Calculated properties

crystal  symmetry  system  theory  remark  result  experimental value
In$_4$S$_2$Se$_3$Te  -  Te$_{\mathrm{S}}^{×}$ defect (site 1 of 2) in a sheet, pure-element reservoirs, 20-atom supercell  PET-MAD-S 1.6 (machine-learned potential)  -  E$_f$ 0.78 eV  -
Sn$_2$ZrHfS$_8$  C2/m  -  optB88-vdW  doubtful: it includes the strain energy of another functional's geometry  formation enthalpy -1.12 eV atom⁻¹  -
Sn$_2$In$_3$PdCa$_3$  P-62m  (10-10) surface, film thickness 13.1 Å  hybrid DFT (HSE06)  -  calculated VBM–CBM gap 0.00 eV  -
HfPdCuIn  F-43m  (110) surface, 13.6 Å film  PET-OMAD-S (machine-learned potential)  -  surface energy σ 1.49 J/m²  -
Zr$_5$CaN$_6$  -  (010)-oriented film, parent-cubic {110} orientation, thickness of about 15 Å, with replacement of the outermost nitrogen by oxygen  DFT-PBEsol  -  calculated VBM–CBM gap 0.00 eV  -
Ga4BAs5  I-4  Bi substituting for As (next to 4 Ga), 1 in 15  DFT (r2SCAN)  -  substitutional energy 1.58 eV  -
PdTiGe  P-62m  -  DFT (r2SCAN)  -  unit-cell parameter a 6.593 Å; c-axis length 3.717 Å  a = 6.603, c = 3.7 Å (X-ray diffraction)
Al$_2$Zn$_2$Pd$_3$  R-3m  (10-11) surface, film thickness 10.8 Å  DFT (r2SCAN)  -  mean nearest-neighbour (NN) spacing 2.496 Å; slab thickness d between the centres of the outermost atoms 9.641 Å; separation of the closest pair of atoms 2.410 Å  -
Mo$_3$VTa$_2$  P4/mmm  (110) surface, film thickness 8.9 Å  DFT (r2SCAN)  -  D(E) averaged from about 0.2 eV below to about 0.2 eV above E$_F$ 0.856 states/eV per atom  -
Ni$_3$Ir  P4/mmm  In$_{\mathrm{Ir}}$ defect, 1/8 substitution  DFT (r2SCAN)  -  D(E) averaged from about 0.4 eV below to about 0.4 eV above E$_F$ 1.151 states/eV per atom; electron spin polarization in an energy window around E$_F$ -48.04 %; net magnetic moment of the simulation cell (spin only) 22.54 μ_B; max. atomic spin moment m$_s$ 0.893 μ_B  -
AuZn4Ga  P4/mmm  Ge substituting for Ga, 1 in 4  HISS  -  D(E) averaged from about 0.4 eV below to about 0.4 eV above E$_F$ 0.185 states/eV per atom  -
NaPSe3  C2/m  (010) surface, 11.5 Å film  hybrid DFT (HSE06)  -  E$_{vac}$ − E$_{VBM}$ 5.06 eV  -